Computed values

Formula	Space group	System	experiment	Functional	Atomic volume [Å^3/atom]
hexagonal Mo4AlC3	P63/mmc	-3% uniaxial strain along [11-20]	-	DFT (r2SCAN)	12
TaSnC2	P63mc	at 5 GPa	-	optB88-vdW	15
monoclinic W3ReSe2Te6	Pm	-	-	optB88-vdW	26
WN2	P-6m2	-	WN2 (R-3m): volume = 13.18 Å³/atom (diffraction)	SevenNet-0 (machine-learned potential)	10